Simulation summary

At the DFT-LDA level, GaAlNP (space group P3m1) (remark: doubtful) shows an elastic constant C44 of 55.95 GPa, a Poisson's ratio (Hill average) of 0.290, a Vickers hardness (empirical estimate) of 8.999 GPa, a longitudinal speed of sound in a polycrystal of 7.111 km/s, a transverse speed of sound in a polycrystal of 3.869 km/s and an elastic Debye temperature of 523.7 K. According to PET-OMat-S (machine-learned potential), LiAg2 (space group P6/mmm, #191) has a volume of 18.0 Å³/atom. According to MACE-MPA-0 (machine-learned potential), InAgTe2 (space group P-42_1m, #113) ((100) biaxial strain, ε = +4.5%) has a volume of 30.7 Å³/atom. Experiment gives unstrained InAgTe2 (I-42d) a volume of 33.02 Å³/atom (diffraction). According to DFT (PBEsol), ScInN2 (space group P4/mmm, #123) (+1% strain applied along the [001] axis) has a lowest optical phonon at the zone centre (negative if imaginary) of 150.7 cm⁻¹. According to PET-OMat-S (machine-learned potential), InCuNiSn (space group Pmm2, #25) (remark: without LO-TO splitting) has a top optical phonon of 219 cm-1. At the MACE-MPA-0 (machine-learned potential) level, ScMn5Sn2C2 (space group I4/mmm, #139) (remark: without LO-TO splitting) shows a top optical phonon of 520 cm-1. At the PBE+U level, K4MnZn3F12 (space group R-3m) shows a net moment of 0.25 μB/atom. At the PBE+D3 level, a 2D sheet of Sb2STe2 (in-plane εxx = εyy = +2.25%) shows a lowest optical phonon at the zone centre (negative if imaginary) of 21.62 cm⁻¹. According to PBE0, a 2D sheet of silicon(IV) fluoride has a calculated smallest direct gap of 10.06 eV. According to DFT (PBEsol), SnGe2SiO8 (space group Imm2, #44) ((100) biaxial strain, ε = -1.5%) has a calculated band gap of 1.98 eV. According to DFT (PBE), InCuO (space group Cmme) has an energy of formation of -0.48 eV/atom. At the DFT (PBE) level, OsFeNi6 (space group C2/m, #12) ((001) biaxial strain, ε = -1.5%) shows a net moment of 0.56 μB/atom. At the optB86b-vdW level, Ti2S3Se (space group Cm) shows a calculated band gap of 0.00 eV. According to DFT (PBEsol), CsCl-type PdLi (space group Pm-3m) has a volume of 12.9 Å³/atom. In the lab, it shows a volume of 13.31 Å³/atom (diffraction). According to AM05, MnCoNi2 (space group Pmmm) (+0.5% uniaxial strain along [001]) has a calculated band gap of 0.00 eV. According to r2SCAN meta-GGA, Lu2Ni12P7 (space group P-6, #174) ((0001)-plane biaxial strain: +4.5%, cell clamped out of plane) has a density of states within about 0.4 eV of the Fermi level of 0.569 states/eV per atom. At the revTPSS level, chalcopyrite MgSiP2 (space group I-42d) (remark: doubtful: it includes the strain energy of another functional's geometry) shows an energy relative to the Pna21 structure of -2.71 meV/atom. According to HSE06@PBE, SrPb2TeO6 (space group Fm-3m, #225) has a calculated smallest direct gap of 3.540 eV. At the r2SCAN meta-GGA level, α-cristobalite-like carbon dioxide ((001) biaxial strain, ε = -3.6%) shows a hole mass (harmonic mean over directions) of 1.410 m_e, an energy relative to the unstrained cell of 25.18 meV/atom and a mean in-plane stress, positive in tension of -14.48 GPa. According to DFT (PBE), Ge3Si13 (space group Cm, #8) ((001)-plane biaxial strain: +1.6%, cell clamped out of plane) has a calculated band gap of 0.50 eV. According to DFT-LDA, La2Bi (space group I4/mmm, #139) has a density of states within about 0.2 eV of the Fermi level of 1.368 states/eV per atom. According to LDA+SOC, ZrReS4 (space group P-6m2, #187) ((0001) biaxial strain, ε = +1%) has a density of states within about 0.2 eV of the Fermi level of 0.584 states/eV per atom. According to DFT (PBE), Ga3AlN4 (space group P3m1, #156) (+2% [0001] uniaxial strain, lateral dimensions fixed) has an energy relative to the unstrained cell of 4.952 meV/atom and a uniaxial stress, positive in tension of 7.007 GPa. At the RPBE level, hcp Cr (space group P63/mmc) shows a calculated band gap of 0.00 eV. In the lab, Cr (bcc, Im-3m) shows a band gap of 0 eV (a metal, no gap).